How well do first-principles methods describe Bi4O7 (P-1)?

Volume: measured: 15.47 Å³/atom (diffraction) | calculated: MACE-MPA-0+D3(BJ) (machine-learned potential) 15.63 Å³/atom; r2SCAN 15.63 Å³/atom; r2SCAN+D4 15.44 Å³/atom; SevenNet-l3i5 (machine-learned potential) 16.01 Å³/atom; PBEsol 15.37 Å³/atom; MACE-MPA-0 (machine-learned potential) 16.09 Å³/atom; HSEsol 15.14 Å³/atom; r2SCAN+D3(BJ)-ATM 15.45 Å³/atom; r2SCANh 15.52 Å³/atom; r2SCAN-L 15.69 Å³/atom; r2SCAN+rVV10 15.36 Å³/atom; HSE06+D3 15.02 Å³/atom; LDA 15.02 Å³/atom; HSE06 15.68 Å³/atom
Bulk modulus: measured: 101 GPa (synchrotron powder XRD in a diamond anvil cell) | calculated: r2SCAN+D4 87 GPa; r2SCAN 79.1 GPa; r2SCAN+rVV10 91 GPa
Band gap: measured: 1.89 eV (optical gap quoted from earlier work); 1.82 eV (powder, UV-vis diffuse reflectance) | calculated: r2SCAN+D3(BJ)-ATM 1.55 eV; r2SCAN-L 1.22 eV; LDA 0.89 eV; r2SCAN 1.53 eV; BLYP 1.27 eV; r2SCAN+D3(BJ) 1.53 eV; HSE06 2.19 eV; r2SCAN+rVV10 1.51 eV; GW (G0W0@r2SCAN) 2.33 eV; DD-r2SCANH with spin-orbit coupling 2.50 eV; G0W0@r2SCAN 2.38 eV; DD-RSH-CAM with spin-orbit coupling 2.66 eV; TPSS 1.25 eV; PBEsol 1.02 eV